Simulation summary

According to GGA-PBEsol, In substituting for Sc in ScAlO3 (R32) (1 in 8) has an a of 5.084 Å, a c-axis lattice parameter of 13.57 Å, a mean distance between the dopant and its 6 nearest neighbours of 2.167 Å and a volumetric strain based on volume per atom of 0.638 %. According to LDA, an Al3CoCu(11-20) slab (P3m1) (4.0 Å thick film) has a mean density of states in a window of roughly ±0.2 eV centred on EF of 0.784 states/eV per atom. According to SevenNet-l3i5 (machine-learned potential), a NiAs-type TeZr(11-20) slab (3.7 Å thick film) has a surface energy of 0.75 J/m^2. At the GGA-PBE level, a Br2Cl3K5(100) slab (C2/m) (6.6 Å thick film) shows an EA of 2.11 eV. According to GGA-PBEsol, Mn-site Cu in FeMnNi2 (Pmmm) (1 in every 8 substituted) has an a of 2.482 Å, a b-axis length of 3.520 Å, a c-axis lattice parameter of 4.957 Å, a mean distance between the dopant and its 12 nearest neighbours of 2.497 Å and a volumetric strain based on volume per atom of -0.004 %. At the GGA-PBEsol level, HfN12Nb6Ta4Zr (Cm) shows an average volume per atom of 10.6 Å³/atom. According to GGA-PBEsol, S3W (Pm-3m) has a calculated energy band gap of 0.00 eV. At the GGA-PBE level, InSb (Pmmn) shows a formation energy from the elements of 0.02 eV atom⁻¹. As measured, InSb (F-43m) has a formation enthalpy of -30.5 kJ/mol (298.15 K). At the LDA level, a HfN3Zr2(10-10) slab (P-3m1) (11.0 Å thick film) shows a mean density of states in a window of roughly ±0.2 eV centred on EF of 0.375 states/eV per atom. At the LDA level, AgAuNi4Sn4 (Pm) shows an a of 5.240 Å, a b-axis length of 4.213 Å, a c-axis lattice parameter of 7.311 Å and a β (conventional cell) of 90.04 °. According to r²SCAN, Ru-site Au (next to 5 Pd, 3 Re and 4 Ru) in Pd3Re2Ru3 (P-1) (1 in every 12 substituted) has a mean density of states in a window of roughly ±0.4 eV centred on EF of 1.019 states/eV per atom. According to GGA-PBEsol, a (0001)-oriented surface of low quartz (O2Si) (9.1 Å thick film) has a calculated energy band gap of 3.65 eV. As measured, bulk O2Si (quartz, P3121) has a band gap of 9.0 eV (approximate). At the HSEsol level, a nanosheet of FeMnP2Te6 (R3) (1L) (remark: doubtful: this k-mesh is coarse for a metal) shows an E_vac − EF of 5.03 eV. According to GGA-PBEsol, F6ScY (Fm-3m) (remark: doubtful) has a harmonic average of the effective mass of holes over crystal directions of 3.926 mₑ. According to HSE06@PBE, a nanosheet of MoSSe (P6_3mc) (3-layer) has a calculated energy band gap of 0.74 eV. When MoSSe (P3m1) is measured, the optical gap is 1.78 eV (film, 1 layer, 0 K, photoluminescence of the neutral exciton). According to GGA-PBEsol, a neutral O vacancy (next to 1 Sn and 1 Zr) in Ba3ZrSnO7 (I4mm) (24-atom cell, from the pure elements) has a defect formation enthalpy ΔHf of 4.68 eV. According to HSE, a zinc-blende HgSe(110) slab (13.0 Å thick film) has an EA of 4.85 eV. According to MACE-MPA-0 (machine-learned potential), Co3GeSi2Ti3 (P-6) has an isotropic shear modulus μ (Hill approximation) of 75.17 GPa, a polycrystalline Young's modulus (Hill) of 198.8 GPa, a maximum zone-centre vibrational frequency of the computational cell of 409.5 cm⁻¹, a polycrystalline Poisson's ratio ν (Hill average) of 0.322, a longitudinal wave velocity of the polycrystalline aggregate of 6.765 km/s and a vt (polycrystal) of 3.464 km/s. At the GGA-PBE level, Pd2Pt (I4/mmm) shows an a of 2.788 Å and a c-axis lattice parameter of 11.86 Å. According to GGA-PBEsol, Na8O12SnTi3 (C2) has an average volume per atom of 11.2 Å³/atom. At the r2SCAN+rVV10 level, a rock-salt CZr(001) slab (Fm-3m) (14.0 Å thick film) shows an E_vac − EF of 4.14 eV. In the lab, CZr (Fm-3m) shows a work function of 3.8 eV. According to PBE+D3(BJ), a sheet of TiRhCl6 (C2) (1 layer) (remark: doubtful: the cell's symmetry or starting geometry may have kept it from a lower structure) has a maximum atom-resolved spin moment of 0.678 Bohr magnetons. At the PET-MAD-S 1.6 (machine-learned potential) level, In2STe (Pmn2_1) shows an average volume per atom of 29.3 Å³/atom. At the PBE0@PBE level, luzonite AlGa3As4 (P-43m) shows a calculated energy band gap of 2.21 eV. Experiment gives Ga0.75Al0.25As (alloy, F-43m) a band gap of 1.81 eV (film, 300 K, direct, reflectivity). According to PBE+D3(BJ), a nanosheet of SSeTi (P3m1) (2-layer) has a mean density of states in a window of roughly ±0.2 eV centred on EF of 0.244 states/eV per atom. According to GGA-PBEsol, a NiPt(11-20) slab (P-6m2) (5.4 Å thick film) has a surface energy of 2.32 J/m^2. According to GGA-PBE, Ni3IrGe2Si2 (I4mm) has a mean density of states in a window of roughly ±0.4 eV centred on EF of 0.245 states/eV per atom. According to SevenNet-0 (machine-learned potential), Al4CoRhRu2 (P4/mmm) has a formation energy from the elements of -0.80 eV atom⁻¹. At the GGA-PBE level, Sn-site In in Ge2SiSn (R3m) (1 in every 7 substituted) (remark: doubtful: it includes the strain energy of another functional's geometry) shows an energy of substitution of 0.32 eV. According to GGA-PBE, a nanosheet of Hf2S6Ti (C2/m) (2-layer) has an ionization energy of 6.33 eV. According to PW91, an Al6As3P2Sb(10-10) slab (P31m) (12.0 Å thick film) (remark: doubtful: it includes the strain energy of another functional's geometry) has a surface energy of 0.70 J/m^2. According to GGA-PBE, an Al3In2P5(100) slab (Imm2) (6.0 Å thick film) has an ionization energy of 5.36 eV.